Simulation summary

| crystal | symmetry | system | experiment | method | remark | net magnetic moment μ [μ_B/atom] |
|---|---|---|---|---|---|---|
| CeP | Fm-3m | - | - | GGA-PBEsol | - | 0.18 |
| Cr₃GaP | Pm3̄m | - | - | LDA | - | 1.26 |
| Zr3VN4 | Pm-3m | -0.5% biaxial strain in the (001) plane | - | GGA-PBEsol | - | 0.00 |
| RuNbO₄ | Cmmm | - | - | GGA-PBEsol | - | 0.07 |
| TaMnB₄ | Pmmm | - | - | GGA-PBE | - | 0.00 |
| VNbAs₂Cl₂ | P2/m | +2% equibiaxial strain in (010) | - | GGA-PBEsol | - | 0.00 |
| PbSrRu₂O₆ | Imm2 | - | - | GGA-PBE | - | 0.37 |
| MgCoO₂ | P3m1 | - | - | GGA-PBEsol | not the ground state | 0.73 |
| C1b AuMnSn | - | - | saturation moment per atom 1.267 μB (saturation magnetisation) | r²SCAN | - | 1.40 |
| MnNbAs₂ | P3̄m1 | -2% equibiaxial strain in (0001) | - | GGA-PBEsol | - | 0.50 |
| MnFeCr₄S₈ | F4̄3m | - | - | GGA-PBE | not the ground state | 1.47 |
| Mn2TeSe | P3m1 | spins ferromagnetic | - | GGA-PBEsol | - | 2.44 |
| CrVSe2Te2 | P-6m2 | +3% biaxial strain in the (0001) plane, other dimensions held | - | GGA-PBE | - | 0.49 |
| Cu₂MnGaTe₄ | I4̄ | +1.6% biaxial strain parallel to (001), zero out-of-plane strain | - | GGA-PBEsol | - | 0.50 |
| HfW₂VO₈ | P4̄m2 | using the HfTi₂VO₈ cell parameters | - | LAK | - | 0.14 |
| MnBi | P6₃/mmc | +2.4% biaxial strain parallel to (0001), zero out-of-plane strain | unstrained MnBi (NiAs type, low-temperature phase, P63/mmc): saturation moment per atom 1.92 μB | rVV10 | - | 1.76 |
| Fe₂OF₃ | Cmcm | - | - | SCAN | not the ground state | 1.50 |
| CdMnSe₂ | Pm | - | - | PBE0 | - | 0.00 |
| Ba₄Fe₃F₁₄ | P6̄2m | - | - | PBE+U | - | 0.19 |
| SrSb₂Fe₂O₇ | R32 | - | - | r²SCAN | - | 0.00 |
| NiAs-type FeS | P63/mmc | on the lattice of FeSe | - | PW91 | - | 1.49 |
| Mn2P2S3Se3 | R3 | +1% biaxial strain in the (0001) plane | - | LDA | - | 0.00 |
| TaMoCo4Ni2 | Amm2 | -0.8% biaxial strain in the (010) plane | - | LDA | - | 0.07 |
| Ni₂AlFe | P4/mmm | uniaxial strain ε = +3% along [001] | - | GGA-PBEsol | - | 0.85 |
| beta-MnSe | - | - | - | LDA | not the ground state | 2.15 |
| Co3Au3Sn2 | R-3m | on the lattice of Co3Cu3Sn2 | - | GGA-PBEsol | - | 0.11 |
| Ca₂FeO₃Cl | - | 2D sheet, isotropic in-plane strain of -1% | - | PW91 | - | 0.60 |
| MnCo3PbGa3 | R3 | -1% biaxial strain in the (0001) plane | - | GGA-PBEsol | - | 0.63 |
| Ni | Fm-3m | - | saturation moment per atom 0.616 μB | revPBE | - | 0.63 |
| Co₄Ag₃Al₇ | P3m1 | using the Co₄Cu₃Al₇ cell parameters | - | GGA-PBE | doubtful | 0.18 |
| MnFe2Ni3 | P2/m | - | - | r²SCAN | - | 1.90 |
| YCr₉Si₂ | I4₁/amd | - | - | GGA-PBE | - | 0.00 |